{"formula": "Ca₄KAsO₃", "sg": "P6̄m2", "xc": "revTPSS", "hole effective mass m_h* harmonically averaged over directions [m_e]": 2.223}
{"formula": "RuNb", "sg": "Cmmm", "xc": "GGA-PBE", "remark": "doubtful: it includes the strain energy of another functional's geometry", "E_f [eV/atom]": -0.07}
{"formula": "orthorhombic BaI₂", "sg": "Pnma", "case": "under biaxial strain of +4.5% in the (001) plane", "xc": "GGA-PBEsol", "V/N [Å³ per atom]": 41.4, "measured": "unstrained BaI2 (Pnma): volume 42.18 Å³/atom (diffraction)"}
{"formula": "SnPbAu₄P₄", "sg": "Amm2", "xc": "PET-OMat-S (machine-learned potential)", "G_Hill [GPa]": 25.59, "VRH Young's modulus [GPa]": 69.28}